Compound & Space group & System & Method & Remark & Result & experiment \\
\hline
Ge5Si4C & No. 44 & - & DFT-r2SCAN & - & formation energy 0.21 eV/atom & - \\
Zn6S2SeTe3 & No. 156 & - & DFT-HSE06 & - & calculated smallest direct gap 1.288 eV & - \\
C4F4S3 & No. 2 & - & DD-RSH-CAM & - & calculated band gap 5.15 eV & - \\
HfFe5 & No. 216 & - & DFT (LDA) & - & density of states within about 0.2 eV of the Fermi level 1.195 states/eV per atom; spin polarisation near the Fermi level -31.23 %; shear modulus (Hill average) 92.73 GPa; Young's modulus (Hill average) 241.8 GPa; elastic constant C11 306.1 GPa; elastic constant C12 155.3 GPa & - \\
Mn2Ni2PdCu & No. 107 & - & DFT-r2SCAN & - & density of states within about 0.4 eV of the Fermi level 0.393 states/eV per atom; spin polarisation near the Fermi level -23.45 %; largest spin moment on one atom 3.944 μB; energy relative to the I4/mmm order with 67% unlike pairs 6.557 meV/atom & - \\
rhodplumsite (Rh3Pb2S2) & - & - & DFT-r2SCAN & - & volume 19.0 Å³/atom & - \\
CuAg & No. 51 & on the lattice of AgAu & DFT-r2SCAN & - & density of states within about 0.2 eV of the Fermi level 0.323 states/eV per atom & - \\
Ti2Ni4ZnAl & No. 164 & -1.2% uniaxial strain along [1-100] & BEEF-vdW & - & volume 13.5 Å³/atom & - \\
Ti4IrNi3 & No. 166 & +1.6% biaxial strain in the (0001) plane & DFT-HSE06 & - & calculated band gap 0.00 eV & - \\
Cd6HgTe7 & R3m & - & Stillinger-Weber (force field) & - & volume 33.9 Å³/atom & - \\
BaAg2GeSe3S & Cm & - & optB88-vdW & doubtful: the gap is so narrow that the bands may be crossed or inverted & calculated smallest direct gap 0.798 eV & - \\
SrNbAsO2 & No. 123 & - & PBEsol+DMFT & - & largest lasting moment of a d shell in the paramagnet 0.056 μB; largest instantaneous moment of a d shell 1.492 μB; mass enhancement of the quasiparticles 1.052 & - \\
ZnBi2O6 & C2 & - & DFT-PBEsol & doubtful: the average over energy may be far from the value at the Fermi level itself, and can even change the other way & density of states within about 0.2 eV of the Fermi level 0.202 states/eV per atom & - \\
Au2Pb & No. 227 & -1.5% biaxial strain in the (001) plane & DFT-PBEsol & - & energy relative to the unstrained cell 3.626 meV/atom; mean in-plane stress, positive in tension -1.462 GPa & - \\
Ca2CrO4 & No. 139 & - & r²SCAN+rVV10 & - & density of states within about 0.2 eV of the Fermi level 0.352 states/eV per atom; spin polarisation near the Fermi level 100 %; largest spin moment on one atom 1.940 μB & - \\
RhSn & No. 221 & - & DFT-PBEsol & - & volume 16.7 Å³/atom & RhSn (P213): volume 16.90 Å³/atom (diffraction) \\
chalcopyrite CdSnP2 & I-42d & - & GLLB-SC & - & calculated band gap 1.09 eV & band gap 1.2 eV \\
Pb2Hg3SeTe4 & No. 71 & - & SevenNet-0 (machine-learned potential) & without LO-TO splitting & highest zone-center phonon frequency 122 cm-1 & - \\
HfPd8 & No. 139 & +1% uniaxial strain along [001] & r²SCAN+SOC & - & density of states within about 0.2 eV of the Fermi level 0.882 states/eV per atom; energy relative to the unstrained cell 0.546 meV/atom; uniaxial stress, positive in tension 0.908 GPa & - \\
SrCu2O3 & No. 65 & +1.5% uniaxial strain along [001] & PBEsol+DMFT & - & largest lasting moment of a d shell in the paramagnet 0.795 μB; largest instantaneous moment of a d shell 0.921 μB & - \\
BeHg3TeS3 & No. 38 & - & PBEsol0 & - & onset of strong absorption (10 per μm) 2.606 eV; reflectance at 589 nm 24.13 %; refractive index at 589 nm 2.889; extinction coefficient at 589 nm 0.328; refractive index at 193 nm 2.358; extinction coefficient at 193 nm 1.180 & - \\
Y3Cd2Al7 & No. 166 & - & PET-MAD-S 1.6 (machine-learned potential) & - & bulk modulus 74 GPa & - \\
Zr2InC MAX phase & P63/mmc & - & DFT-PBEsol & - & density of states within about 0.2 eV of the Fermi level 0.285 states/eV per atom; shear modulus (Hill average) 89.92 GPa; Young's modulus (Hill average) 218.9 GPa; elastic constant C11 267.8 GPa; elastic constant C12 66.98 GPa; elastic constant C13 64.81 GPa & - \\
C6H4F4Br2P2 & No. 2 & - & HSE06+D3 & - & volume 16.3 Å³/atom & - \\